Calculated properties

## Zn2Sc2Zr in I4/mmm
SevenNet-l3i5 (machine-learned potential) results
remark: without LO-TO splitting
ω_max(Γ): 171 1/cm

## Cd2HgZnS4 in Cm
r²SCAN results
remark: without LO-TO splitting
ω_max(Γ): 313 1/cm

## CsLiSeO4 in F-43m
r²SCAN results
remark: without LO-TO splitting
ω_max(Γ): 911 1/cm

## MgCu2GeTe4 in I-42m, +3% biaxial strain in the (001) plane
PBEsol results
remark: without LO-TO splitting
ω_max(Γ): 239 1/cm

## Zn5Se4Te in I-4m2, (100) plane strained biaxially by +2%
Stillinger-Weber (force field) results
remark: without LO-TO splitting
ω_max(Γ): 322 1/cm

## ZnSe in R3m, (0001) plane strained biaxially by +2%
HSE06 results
remark: without LO-TO splitting
ω_max(Γ): 232 1/cm
experiment: unstrained ZnSe (zincblende, F-43m): highest zone-centre phonon = 207 cm⁻¹ (Raman scattering)

## Co2IrSi3 in P4/mmm
PBEsol results
remark: without LO-TO splitting
ω_max(Γ): 425 1/cm

## MoRuHg in I4mm
PET-OMAD-S (machine-learned potential) results
remark: without LO-TO splitting
ω_max(Γ): 228 1/cm

## Cu2SnSb in R-3m, using the Au2SnSb cell parameters
MACE-MPA-0 (machine-learned potential) results
remark: without LO-TO splitting
ω_max(Γ): 76 1/cm

## baddeleyite-type TiO2 in P21/c, +3% shear strain between [100] and [010]
r²SCAN results
remark: without LO-TO splitting
ω_max(Γ): 800 1/cm
experiment: unstrained TiO2 (rutile, P42/mnm): highest zone-centre phonon = 826 cm⁻¹ (B2g, highest Raman-active mode)

## HgInBr in F-43m
r²SCAN results
remark: without LO-TO splitting
ω_max(Γ): 63 1/cm

## HfAg2 in P4/nmm, at p = 2.5 GPa
PET-OMat-S (machine-learned potential) results
remark: without LO-TO splitting
ω_max(Γ): 160 1/cm

## Na2PbSb2 in Ibam
PBEsol results
remark: without LO-TO splitting
ω_max(Γ): 199 1/cm

## K2NaBi in F-43m
MACE-MPA-0 (machine-learned potential) results
remark: without LO-TO splitting
ω_max(Γ): 125 1/cm

## Cd3S2Se in Immm, at p = 0.5 GPa
HSE06 results
remark: without LO-TO splitting
ω_max(Γ): 241 1/cm

## Nb3Mo2Pd in P4/mmm
PBEsol results
remark: without LO-TO splitting
ω_max(Γ): 248 1/cm

## In5PAs4 in I-4m2, (001) plane strained biaxially by -1.2%
SOGGA11 results
remark: without LO-TO splitting
ω_max(Γ): 298 1/cm

## RbBeSb in P-6m2
AM05 results
remark: without LO-TO splitting
ω_max(Γ): 490 1/cm

## TiAu2Cu in P4mm
SevenNet-l3i5 (machine-learned potential) results
remark: without LO-TO splitting
ω_max(Γ): 222 1/cm

## MnZn2CoSe4 in P-42m, under uniaxial strain of +0.75% in the [001] direction
HSE06 results
remark: without LO-TO splitting
ω_max(Γ): 259 1/cm

## Zr3MoAu2 in P4/mmm
PBEsol results
remark: without LO-TO splitting
ω_max(Γ): 217 1/cm

## Y2AsSe in Pmmn
PBEsol results
remark: without LO-TO splitting
ω_max(Γ): 225 1/cm

## Al4P2AsSb in R3m, at 2 GPa
PBEsol results
remark: without LO-TO splitting
ω_max(Γ): 439 1/cm

## NaAuICl in R3m
r²SCAN results
remark: without LO-TO splitting
ω_max(Γ): 303 1/cm

## CsRb2NbSe3Te in Cm, ε = +3% along [010], all other strain components zero
r²SCAN results
remark: without LO-TO splitting
ω_max(Γ): 318 1/cm

## YPdP in P63/mmc, (0001) plane strained biaxially by +1%
HISS results
remark: without LO-TO splitting
ω_max(Γ): 296 1/cm

## CuScS2 in I-42d, using the CuInS2 cell parameters
HSE06 results
remark: without LO-TO splitting
ω_max(Γ): 351 1/cm

## GeSe2 in P63mc
vdW-DF-cx results
remark: without LO-TO splitting
ω_max(Γ): 274 1/cm

## Ga3AlN2Sb2 in R3m
PBEsol results
remark: without LO-TO splitting
ω_max(Γ): 702 1/cm

## Li2YRhO4 in P2/m, using the Li2ScRhO4 cell parameters
SevenNet-l3i5 (machine-learned potential) results
remark: without LO-TO splitting
ω_max(Γ): 573 1/cm

## PbSi5 in C2/m
r²SCAN results
remark: without LO-TO splitting
ω_max(Γ): 499 1/cm

## Ti2TaNbC4 in Pmmm
PBEsol results
remark: without LO-TO splitting
ω_max(Γ): 715 1/cm